First-principles data

PBEsol predicts that Co₂Fe (space group Cmcm, #63) has a density of states within about 0.2 eV of the Fermi energy of 1.135 states/eV per atom, a spin polarization near the Fermi level of -37.99 % and a maximum site-projected spin moment of 2.370 μ_B.
r²SCAN+rVV10 predicts that PdPtSe₂S₂ (space group P-1, #2) (remark: doubtful: it includes the strain energy of another functional's geometry) has a ΔHf of -0.35 eV atom⁻¹.
PBEsol predicts that GaInSb₂(010) (space group Cm, #8) (8.6 Å slab) has a mean nearest-neighbour distance of 2.783 Å, a film thickness t from the outermost nuclear positions of 6.407 Å and a minimum distance between any two atoms of 2.680 Å.
PBE+D3(BJ) predicts that Sn substituting for In (next to 1 P and 3 Sb) in In3PSb2 (space group P3m1) (1 in 12) has a substitution energy E_sub of 0.49 eV.
PET-OMAD-S (machine-learned potential) predicts that zinc-blende SnGe(110) (6.5 Å thick hydrogen-passivated film) has a surface energy γ relative to the bulk crystal and gas-phase H₂ of 0.415 J/m2.
PBEsol predicts that corundum-type Ga₂O₃(0001) (6.7 Å slab) has an E_vac − E_VBM of 7.21 eV.
r2SCAN gives a sheet of CuZnAsBr (space group R3m) (1 layer) (remark: doubtful: it includes the strain energy of another functional's geometry) a ΔHf of -0.27 eV atom⁻¹.
PBE predicts that a (110) surface slab of RuAl (around 8 angstroms thick, outermost aluminum swapped out for gallium) has a density of states within about 0.2 eV of the Fermi energy of 0.928 states/eV per atom.
r²SCAN+rVV10 gives rhombohedral CrBr₃ an a-axis lattice constant of 6.327 Å and a c lattice constant of 18.32 Å. In the lab, it shows a = 6.29, c = 18.3 Å (DO5).
PBE gives a S dopant on a P site in Al₂NP (space group R3m, #160) (doped with 25% sulfur) (remark: doubtful: the k-mesh, or the interpolation on it, may be too coarse) a mean dopant–neighbour distance over the 4 closest atoms of 2.363 Å.
PBE gives Zr₂GeSi₃N₈ (space group C2/m, #12) a me* of 0.37 m_0.
PBEsol gives GaAlO₃ (space group Pm, #6) a density of 4.963 g/cm3, a mean nearest-neighbour distance of 1.895 Å, an a-axis lattice constant of 5.352 Å, a b of 3.081 Å, a c lattice constant of 6.137 Å and an interaxial angle β in the conventional cell of 106.9 °.
PBEsol predicts that K (space group Im-3m) has a density of states within about 0.2 eV of the Fermi energy of 0.738 states/eV per atom and an average electron speed at the Fermi level of 8.365 10⁵ m/s.
HSE06@PBE predicts that AlGaAs₂(110) (space group Pmn2₁, #31) (10.8 Å slab) has a theoretical VBM–CBM gap of 1.48 eV.
PBE gives a (100) surface slab of Al₃Nb (film thickness ~8 Å) a work function φ of 4.33 eV.
PBE gives a 2D slab of MoSSe (remark: doubtful) an electron affinity of 3.70 eV.
SevenNet-0 (machine-learned potential) gives a neutral I vacancy (next to 2 Cd and 1 Mg) in a sheet of MgCdI4 (36-atom cell, from the pure elements) an energy of formation of 1.20 eV.
r²SCAN+D3(BJ) predicts that a 2D slab of BiSbTe₃ (space group R-3m, #166) (1 ML) (remark: doubtful) has an electron affinity of 4.21 eV.
PBEsol predicts that a neutral F-site vacancy (site 3 of 4) in PdCuNa₄F₈ (space group P-1, #2) (28-atom supercell) has a total magnetization of the cell of 3 μ_B and a maximum site-projected spin moment of 0.679 μ_B.
PBE predicts that a Cu dopant on a Cd site (site 1 of 2) in ZnCd₂MgO₄ (space group P3m1, #156) (1 in every 8 substituted) has an a-axis lattice constant of 3.414 Å, a c lattice constant of 11.30 Å, a mean dopant–neighbour distance over the 4 closest atoms of 2.005 Å and a volume change per atom of -2.259 %.
SevenNet-l3i5 (machine-learned potential) gives Sn₃SiGe₄ (space group Fmm2, #42) a cell volume per atom of 27.2 Å³/atom.
B3LYP predicts that In₃Sc₄GdO₁₂ (space group P3m1, #156) (remark: doubtful: it includes the strain energy of another functional's geometry) has an energy relative to the composition-weighted average of GdScO₃ and ScInO₃ in their P-3m1 forms of 13.44 meV atom⁻¹.
rSCAN predicts that antiferrodistortive TiSrO₃ has a theoretical VBM–CBM gap of 2.49 eV. In experiments on it, the band gap is 3.25 eV (perovskite, single crystal, 8 K, time-gated photoluminescence).
LDA predicts that a Ga dopant on a Zn site in ZnCuO₂ (space group P3m1, #156) (doped with 25% gallium) has a density of states within about 0.4 eV of the Fermi energy of 0.557 states/eV per atom.